Simulation summary

Crystal & Space group & Case & Functional & Remark & Result & experiment \\
\hline
Au$_{2}$V & Cmcm & +1.2% biaxial strain parallel to (010) & GGA-PBEsol & - & longest distance from Au to its first shell of neighbours 2.874 Å; strain normal to the (010) plane -0.769 % & - \\
NiV$_{4}$InSe$_{8}$ & F$\bar{4}$3m & - & GGA-PBEsol & - & net magnetic moment 0.4 μB/atom & - \\
Al$_{2}$Pt$_{3}$Cu$_{3}$Ni$_{2}$ & Pm & - & EAM (force field) & doubtful: it relaxed to a cell whose proportions differ from the given one's by over 8% & volume 13 Å³/atom & - \\
RhSc$_{2}$Mg & P4/mmm & - & PET-OMat-S (machine-learned potential) & - & volume 20 Å³/atom & - \\
NbCrMo2C2N2 & P-3m1 & -1.5% uniaxial strain along [11-20] & r²SCAN & - & mean transverse strain 0.366 % & - \\
Ag$_{2}$PbGeO$_{4}$ & I222 & - & LDA & - & hole mass (harmonic mean over directions) 0.870 m_e & - \\
Mg2SeS & P-4m2 & -3% uniaxial strain along [100] & DD-r²SCANH & - & theoretical band gap 4.6 eV & - \\
HgPb$_{4}$SeTe$_{4}$ & I4/mmm & - & SevenNet-l3i5 (machine-learned potential) & - & lowest optical phonon at the zone centre (negative if imaginary) -38.02 cm⁻¹ & - \\
NpFe2 & Fd-3m & - & MACE-MPA-0 (machine-learned potential) & - & volume 15 Å³/atom & volume 15.19 Å³/atom (diffraction) \\
C$_{10}$H$_{24}$P$_{2}$O$_{4}$ & C2/m & - & HLE16 & - & theoretical smallest direct gap 3.879 eV & - \\
Mo$_{4}$C$_{3}$ & R$\bar{3}$m & - & OFR2 & - & formation energy 0.0 eV/atom & - \\
CrCsTeO$_{6}$ & P312 & under an applied pressure of 5 GPa & MACE-MPA-0+D3(BJ) (machine-learned potential) & - & volume 16 Å³/atom & - \\
rock-salt InP & Fm$\bar{3}$m & - & HSEsol & - & density of states within about 0.2 eV of the Fermi level 0.432 states/eV per atom; mean Fermi velocity 8.038 10⁵ m/s; shear modulus (Hill average) 47.42 GPa; Young's modulus (Hill average) 121.7 GPa; elastic constant C11 178.6 GPa; elastic constant C12 51.15 GPa & InP (zincblende, F-43m): shear modulus 36.5 GPa (isotropic polycrystal average), Young's modulus 93.8 GPa (isotropic polycrystal average) \\
Pt$_{2}$NbS$_{4}$Se$_{2}$ & C2/m & under an applied pressure of 1.5 GPa & r²SCAN+D3(BJ) & - & volume 20 Å³/atom & - \\
IrBaK$_{2}$O$_{4}$ & I$\bar{4}$m2 & -1% biaxial strain parallel to (001) & M06-SX & - & net magnetic moment 0.0 μB/atom & - \\
C$_{6}$H$_{10}$ClNPbS$_{2}$ & P$\bar{1}$ & - & rVV10 & doubtful: it relaxed to a cell whose proportions differ from the given one's by over 8% & formation energy -0.3 eV/atom & - \\